Calculated properties

[MACE-MPA-0 (machine-learned potential)] rhombohedral Ti3Mn3Cr2 (space group R-3m): ΔEf = -0.15 eV/atom
[DFT-PBEsol] tetragonal CaRu2BSi2 (space group P4/mmm): average DOS within approximately ±0.4 eV of the Fermi level = 0.331 states/eV per atom
[DFT (LDA)] hexagonal Y6GaBi2 (space group P-62m): average DOS within approximately ±0.4 eV of the Fermi level = 1.412 states/eV per atom
[PBEsol+SOC] rhombohedral Au2Cu3 (space group R-3m): average DOS within approximately ±0.2 eV of the Fermi level = 0.315 states/eV per atom
[DFT (LDA)] tetragonal NpOs2Si2(100) slab (space group I4/mmm), thickness t = 6.2 Å: work function φ = 4.62 eV
[DFT-r2SCAN] tetragonal Au5AgGa (space group P4/mmm), neutral point defect Ga_Ag, 28-atom cell, μi = μi(pure element): formation energy E_f = 0.15 eV
[HSE12] tetragonal Zr4PtSi(101) slab (space group P4/mcc), thickness t = 8.3 Å (remark: doubtful: it includes the strain energy of another functional's geometry): surface energy γ = 1.95 J/m2
[DFT-r2SCAN] Rb2PbO3 (space group Pnma), Ga substituting for Pb, 1 in 4: a = 5.939 Å, unit-cell parameter b = 10.76 Å, c-axis length = 7.409 Å, average nearest-neighbor distance at the 5-coordinate dopant site = 1.963 Å, ΔV_atom/V_atom = -3.178 %
[DFT-HSE06] L12 TiPt3(311) slab, thickness t = 4.7 Å: calculated band gap = 0.00 eV
[DFT-HSE06] tetragonal TiNi4Cu3(100) slab (space group I4/mmm), thickness t = 7.3 Å: work function φ = 4.34 eV
[DFT-r2SCAN] tetragonal Mn2Ga5 (space group P4/mbm): average DOS within approximately ±0.4 eV of the Fermi level = 0.335 states/eV per atom, near-EF spin polarization = 12.70 %, largest on-site spin moment = 2.770 μ_B [measured: ordered moment = 1.777 μB (for Mn, neutron diffraction)]
[DFT-PBEsol] tetragonal CrPdAu2 (space group P4/mmm): elastic stiffness coefficient c13 = 153.2 GPa, elastic stiffness coefficient c33 = 211.3 GPa, elastic stiffness coefficient c44 = 84.52 GPa, largest on-site spin moment = 3.588 μ_B, isotropic Poisson ratio (VRH) = 0.360, polycrystalline P-wave velocity = 4.062 km/s